Simulation summary

Experimentally, Si0.8Ge0.2 (alloy, amorphous) has an optical gap of 1.62 eV (film, hydrogenated (a-Si1-xGex:H), glow discharge). Calculations on P(Ge) in tetragonal GeSi₄ [I4₁/amd] (1 in 10) with HSE06 hybrid DFT yield a theoretical widest gap near the Fermi level of 0.980 eV and a theoretical gap between filled and empty levels of 0.000 eV.
With SCAN+rVV10, we obtain for neutral V(N) (site 1 of 4) in monoclinic Y₆ScGaN₈ (yttrium scandium gallium nitride) [P2/m] (32-atom cell) a theoretical widest gap near the Fermi level of 0.744 eV and a theoretical gap between filled and empty levels of 0.000 eV.
Calculations on neutral V(N) (site 3 of 8) in monoclinic In₃GaN₄ (indium gallium nitride) [Cm] (32-atom cell) with HSE06 hybrid DFT yield a theoretical widest gap near the Fermi level of 1.653 eV and a theoretical gap between filled and empty levels of 0.000 eV.
When undoped RuSi (P213) is measured, the band gap is 0.31 eV (activated resistivity). With DFT (PBEsol), we obtain for Os(Ru) in FeSi-type ruthenium monosilicide (1 in 16) a theoretical widest gap near the Fermi level of 0.205 eV and a theoretical gap between filled and empty levels of 0.205 eV.
Calculations on InAl4P4As [Imm2] with HISS yield a theoretical widest gap near the Fermi level of 2.201 eV and a theoretical gap between filled and empty levels of 2.201 eV.
With r2SCAN meta-GGA, we obtain for triclinic Os₃Ag₃K₃I₂Cl₁₆ [P1] (close pair) a theoretical widest gap near the Fermi level of 1.322 eV and a theoretical gap between filled and empty levels of 0.342 eV.
With HSE06+D3(BJ), we obtain for I(S) in monoclinic In₃Se₂S [C2/m] (1 in 6) a theoretical widest gap near the Fermi level of 1.047 eV and a theoretical gap between filled and empty levels of 0.000 eV.
Calculations on Al(Zn) in orthorhombic HgZnS₂ (mercury zinc sulfide) [Pmc2₁] (1 in 8) with DFT (PBEsol) yield a theoretical widest gap near the Fermi level of 0.553 eV and a theoretical gap between filled and empty levels of 0.000 eV.
With DD-r²SCANH, we obtain for neutral Bi(La) in monoclinic Rb₂LaBiSe₄ (rubidium lanthanum bismuth selenide) [P2/m] (32-atom cell) a theoretical widest gap near the Fermi level of 2.716 eV and a theoretical gap between filled and empty levels of 2.716 eV.
Calculations on neutral V(N) in rhombohedral CdKN₃O₆ [R3] (33-atom cell) with HSE06 hybrid DFT yield a theoretical widest gap near the Fermi level of 2.925 eV, a theoretical gap between filled and empty levels of 2.925 eV, a net spin moment of the cell of 1 μB and a largest spin moment on one atom of 0.372 μB.
Calculations on Ga(Si) in monoclinic SiSSe [C2/m] (1 in 12) with HSE06+D3(BJ) yield a theoretical widest gap near the Fermi level of 2.764 eV, a net spin moment of the cell of 1 μB and a largest spin moment on one atom of 0.131 μB.
As measured, TiO2 (Pbcn) has an optical gap of 3.18 eV (nanostructure, roughly, taken as an indirect gap, at an unstated temperature, by EELS and diffuse reflectance, on a nanocrystalline powder). Calculations on Co(Ti) in titanium(IV) oxide-II [Pbcn] (6.25% Co) with r²SCAN+rVV10 (remark: doubtful: the run may have ended in a false, metastable or unconverged electronic or spin state) yield a theoretical widest gap near the Fermi level of 1.120 eV and a theoretical gap between filled and empty levels of 0.753 eV.
Experiment gives undoped ZnTiO3 (R-3) a band gap of 3.1 eV. With HSE06 hybrid DFT, we obtain for Mo substituting for Zn in LiNbO3-type ZnTiO3 [R3c] (1 in 8) a theoretical widest gap near the Fermi level of 2.204 eV, a theoretical gap between filled and empty levels of 1.466 eV and a net spin moment of the cell of 2 μB.
Calculations on Br(Se) (next to 4 Cd) in triclinic Zn₂Cd₃Se₃Te₂ [P1] (1 in 9) with HSE06 hybrid DFT yield a theoretical widest gap near the Fermi level of 1.134 eV and a theoretical gap between filled and empty levels of 0.000 eV.
Calculations on neutral V(Mn) in tetragonal Rb₃MnH₅ (rubidium manganese hydride) [I4/mcm] (36-atom cell) with r²SCAN+rVV10 (remark: not the ground state; doubtful: the cell, or its vacuum, may be too small for this result) yield a theoretical widest gap near the Fermi level of 1.923 eV and a theoretical gap between filled and empty levels of 1.923 eV.
Calculations on Ga3AlP3Sb [Pmm2] with HSE06 hybrid DFT yield a theoretical widest gap near the Fermi level of 1.434 eV and a theoretical gap between filled and empty levels of 1.434 eV.